crystal & space group & case & functional & remark & result & measured \\
\hline
SnWO5 & Pm & - & GW (G0W0@PBE) & - & calculated smallest direct gap 2.150 eV & - \\
trigonal GaAl2As2Bi & P3m1 & at the lattice parameters of GaAl2As2Sb & DFT (r2SCAN) & - & bulk modulus 69 GPa & - \\
monoclinic MgZn2O3 & P21/m & - & SevenNet-0+D3(BJ) (machine-learned potential) & - & volume 9.7 Å³/atom & - \\
rhombohedral BaZnC2O6 & R-3m & - & HSE06@PBE & - & calculated smallest direct gap 5.187 eV & - \\
cubic TlCdLaMoO6 & F-43m & - & PBE0@PBE & - & calculated smallest direct gap 5.148 eV & - \\
L12 PtNi3 & Pm-3m & - & DFT (PBE) & - & net moment 0.56 μB/atom & saturation moment per atom = 0.415 μB (Cu3Au type, 0 K, ordered state) \\
SnSb2Te4 & - & sheet & DFT (PBEsol) & - & ionization energy 5.06 eV & - \\
hexagonal InTe & P63/mmc & +1.6% uniaxial deformation along [11-20], cell otherwise fixed & PBE+D3(BJ) & - & lowest optical phonon at the zone centre (negative if imaginary) 15.93 cm⁻¹ & - \\
Mn3InC & Pm-3m & - & DFT (r2SCAN) & - & density of states within about 0.2 eV of the Fermi level 0.503 states/eV per atom; spin polarisation near the Fermi level -26.48 %; largest spin moment on one atom 3.036 μB & - \\
monoclinic GeSiN2O & P21 & +0.75% (010) biaxial strain & DFT (LDA) & - & calculated band gap 3.67 eV & - \\
monoclinic NbVO5 & Cm & -3.6% (001) biaxial strain & DFT (PBEsol) & - & lattice constant a 11.86 Å; lattice constant b 3.568 Å; lattice constant c 4.182 Å; density 4.203 g/cm³; mean distance to the nearest neighbour 1.745 Å; shortest distance from Nb to its first shell of neighbours 1.755 Å & - \\
Ge2TeSe & Pmc21 & - & hybrid DFT (HSE06) & - & calculated band gap 0.78 eV & - \\
tetragonal Cs2PbSnBr6 & P4/mmm & - & PET-OMat-S (machine-learned potential) & - & energy of formation -1.40 eV/atom & - \\
monoclinic Al3B5N8 & C2 & +3% (100) biaxial strain & rev-vdW-DF2 & - & volume 9.0 Å³/atom & - \\
CdSiO3 & R-3c & - & rSCAN & - & volume 9.2 Å³/atom & CdSiO3 (P21/c): volume = 12.62 Å³/atom (293 K, diffraction) \\
Ga3AlP3Sb & Pmm2 & - & GFN1-xTB (tight binding) & - & elastic Debye temperature 318.4 K & - \\
monoclinic In3AlN4 & Pm & +0.75% (100) biaxial strain & DFT (r2SCAN) & - & longest distance from N to its first shell of neighbours 2.239 Å; strain normal to the (100) plane -0.530 % & - \\
rhombohedral Al2NP & R3m & -2.4% (0001) biaxial strain & PET-OMat-S+D3(BJ) (machine-learned potential) & - & energy relative to the unstrained cell 11.88 meV/atom; mean in-plane stress, positive in tension -5.704 GPa & - \\
Ga5Al3Se8 & P3m1 & - & PET-OMAD-S+D3(BJ) (machine-learned potential) & without LO-TO splitting & top optical phonon 416 cm-1 & - \\
orthorhombic Sn2SSe & Pmm2 & - & PET-OMat-S (machine-learned potential) & - & energy of formation -0.42 eV/atom & - \\
hexagonal CeNiPdAl3 & P63/mmc & - & PET-OMat-S (machine-learned potential) & - & energy of formation -0.69 eV/atom & - \\
monoclinic Ag2H2OTe & Pm & - & hybrid DFT (HSE06) & doubtful: the step to a band edge, which was taken from another method's bands, may not hold here & calculated band gap 0.71 eV & - \\
triclinic Na4SnO4 & P-1 & -4.5% uniaxial deformation along [001], cell otherwise fixed & DFT (PBEsol) & - & mean distance to the nearest neighbour 2.107 Å; shortest distance from Na to its first shell of neighbours 2.236 Å; longest distance from Na to its first shell of neighbours 2.572 Å & - \\
monoclinic Mg4ZrSiO8 & C2/m & - & DFT (PBE) & - & bulk modulus 143 GPa & - \\